the study of a defect in DD-RSH-CAM (with r²SCAN's lattice and size correction) run on SrCN2 (Pnnm), N vacancy finished: EC − ED (DD-RSH-CAM) = 1.94 eV, DD-RSH-CAM acceptor ionisation energy of the defect, measured from the valence band edge = 5.55 eV, depth of the deepest CTL from the closest band edge (DD-RSH-CAM functional) = 1.94 eV
r2SCAN meta-GGA run on ordered In0.5Al0.5P (Pmc2_1, #26) finished: mass per unit volume = 3.68 g/cc, cohesion energy = 3.74 eV atom⁻¹
r²SCAN+rVV10 run on KNbTe2 (P6_3/mmc, #194), (0001) surface plane (remark: may be polar) finished: surface energy = 0.88 J/m2
RPBE run on N12Sc11Zn (Cmmm, #65), slab: large finished: RPBE adsorption energy of H = -1.43 eV
an optimally tuned hybrid with spin-orbit coupling run on α-germanium monoselenide (Pnma, #62) finished: theoretical band gap = 0.87 eV [experiment: band gap = 1.16 eV (orthorhombic)]
HSE06 hybrid DFT run on Ag3ReO4Te (P213) finished: theoretical band gap = 2.09 eV
r²SCAN+U+rVV10 run on AgCoO2 (P63/mmc), (10-10) surface, no spin finished: surface energy = 1.60 J/m2
r²SCAN+rVV10 run on BaLa2Sr2Te6Y (P-3m1, #164) finished: specific surface energy of the easiest face in its most favourable termination = 0.49 J/m2, work function Φ for the most stable facet and termination = 2.56 eV
revTPSS run on CuSbTe (P3m1, #156) finished: V/N = 24.9 Å^3/atom
r2SCAN meta-GGA run on C3CrTi2 (P6_3/mmc, #194), (10-12) surface plane finished: surface energy = 2.47 J/m2
the study of doping limits (r²SCAN, against HSE06's band edges) run on GeSi8 (F-43m, #216) finished: VBM-referenced Fermi energy at the hole-doping limit = -1.36 eV, n-type doping limit below the CBM = -0.99 eV
r2SCAN meta-GGA run on Co10Ga9Mn (I4/m, #87) finished: shear modulus G = 89 GPa, Young's modulus E = 228 GPa
r²SCAN+U run on Mn2O25P6Si3 (R-3, #148) finished: maximum local magnetic moment = 2.56 μ_B, volume magnetization μ0M = 0.00 T, energy by which FM order is favored over the best competing order = -4 meV per magnetic atom
DFT-LDA run on HfPt5In (P4/mmm) finished: K0 = 207 GPa
r2SCAN meta-GGA run on GaOSc2 (P6_3/mmc, #194) finished: V/N = 15.3 Å^3/atom
r2SCAN meta-GGA run on SnO (stannous oxide) (P2_13, #198) finished: magnetization M = 0.00 Bohr magnetons per atom
HSE06 hybrid DFT run on CaTa2O6 (calcium metatantalate) (Pbcn, #60) finished: V/N = 12.7 Å^3/atom [experiment: CaTa2O6 (Pnma): volume = 12.41 Å³/atom (diffraction)]
r2SCAN meta-GGA run on Al2MoRe3 (P4mm, #99) finished: spin polarization of the current (negative for minority spin) = 0.00 %, minimum plasma frequency over all directions = 2.94 eV, highest Drude plasma frequency along any direction = 4.71 eV, product of bulk resistivity and electron mean free path = 15.1 10⁻¹⁶ Ω m², best-axis ρλ product = 11.8 10⁻¹⁶ Ω m², ρ0λ along the worst transport axis = 35.5 10⁻¹⁶ Ω m²
learned potential, on a structure that it relaxed and DFT didn't run on SrO (strontia) (P6_3/mmc, #194), (11-216) surface plane finished: MLIP adsorption energy of C (MLIP-relaxed structure, no DFT relaxation) = 4.44 eV
r2SCAN meta-GGA run on AlTe4Y5 (C2/m, #12), (31-2) surface plane (remark: on (31−2), N next to Y, H to Al and Y) finished: dissociation barrier of adsorbed NH3 (r2SCAN) = 0.94 eV, transition-state energy ETS for dissociative adsorption of NH3 (r²SCAN) = -0.13 eV, dissociative chemisorption energy of NH3 with fragments on neighbouring sites at the r²SCAN level = -1.30 eV
r²SCAN+U run on K3WO5 (Pnma) finished: magnetization M = 0.00 Bohr magnetons per atom
r2SCAN meta-GGA run on GaNa10P6Ta (Cm, #8) finished: formation enthalpy = -0.55 eV atom⁻¹
r2SCAN meta-GGA run on K2PdSi5S12 (C2/m) finished: magnetization M = 0.00 Bohr magnetons per atom
r2SCAN meta-GGA run on L12 Pt3Zn finished: mass per unit volume = 18.28 g/cc, formation energy with respect to competing phases = -5 meV atom⁻¹, cohesion energy = 4.99 eV atom⁻¹, Fermi-level density of states = 0.91 per eV per atom